{"formula": "BrCl3CsOTa", "sg": "P1", "xc": "rVV10", "remark": "without LO-TO splitting", "highest-frequency Γ mode without LO–TO splitting [cm⁻¹]": 563}
{"formula": "CrFeV2", "sg": "C2", "xc": "HSE06", "average DOS within approximately ±0.4 eV of the Fermi level [states/eV per atom]": 0.464}
{"formula": "LaPdZn2", "sg": "R3m", "xc": "PBEsol", "calculated energy band gap [eV]": 0.00}
{"formula": "As3Ba2In2PSr", "sg": "Cm", "xc": "r²SCAN+D3(BJ)-ATM+SOC", "remark": "doubtful: it includes the strain energy of another functional's geometry", "ΔE_mix vs. C2/m Ba2SrIn2As4 and C2/m Ba2SrIn2P4 [meV per atom]": 5.594}
{"formula": "ZnSnS3", "sg": "R-3", "xc": "PBEsol", "remark": "without LO-TO splitting", "highest-frequency Γ mode without LO–TO splitting [cm⁻¹]": 353}
{"formula": "Br6Cs2MgSr", "sg": "Fm-3m", "xc": "AM05+U", "Poisson's ratio (Hill)": 0.286, "vL (polycrystal) [km s⁻¹]": 2.955, "S-wave velocity of the polycrystalline material [km s⁻¹]": 1.618, "Debye characteristic temperature from elastic data [K]": 162.2}
{"formula": "Br5H2In", "sg": "P1", "xc": "vdW-DF2", "formation energy per atom [eV/atom]": -0.64}
{"formula": "Al4AsP2Sb", "sg": "Amm2", "case": "under biaxial strain of +1.5% in the (001) plane", "xc": "PBEsol", "E_strain [meV per atom]": 3.366, "direction-averaged in-plane stress σip (positive for tension) [GPa]": 1.547}
{"formula": "AlGaN2", "sg": "P3m1", "case": "under biaxial strain of -1.2% in the (10-10) plane", "xc": "r2SCAN", "V/N [Å^3/atom]": 10.7}
{"formula": "As2Ge2Te5", "sg": "P-3m1", "xc": "LDA", "wavenumber of the lowest-lying optical phonon at the Brillouin zone centre (negative if imaginary) [cm⁻¹]": -49.74}
{"formula": "normal spinel Al2MgO4", "xc": "PBEsol", "remark": "without LO-TO splitting", "highest-frequency Γ mode without LO–TO splitting [cm⁻¹]": 746, "lab value": "highest zone-centre phonon 768 cm⁻¹ (cubic spinel, single crystal, confocal Raman)"}
{"formula": "Cd2Fe", "sg": "Cmcm", "case": "fixed FeZn2 cell", "xc": "r2SCAN", "average DOS within approximately ±0.2 eV of the Fermi level [states/eV per atom]": 0.318, "spin polarisation near the Fermi level [%]": -22.90, "maximum site-projected spin moment [μ_B]": 2.546}
{"formula": "ZrAuCu4", "sg": "F-43m", "case": "-1.6% biaxial strain in the (111) plane", "xc": "PBEsol", "V/N [Å^3/atom]": 13.3}
{"formula": "GePb2Te3", "sg": "P-3m1", "xc": "r2SCAN", "V/N [Å^3/atom]": 31.8}
{"formula": "LaPtSbO6", "sg": "P312", "case": "-0.8% biaxial strain in the (0001) plane", "xc": "r²SCAN+D3(BJ)-ATM", "average ε∞": 4.496, "directionally averaged long-wavelength refractive index": 2.120, "signed birefringence (nε − nω)": -0.192}
{"formula": "Cd2InLiS4", "sg": "I-42m", "xc": "PBEsol", "remark": "without LO-TO splitting", "highest-frequency Γ mode without LO–TO splitting [cm⁻¹]": 360}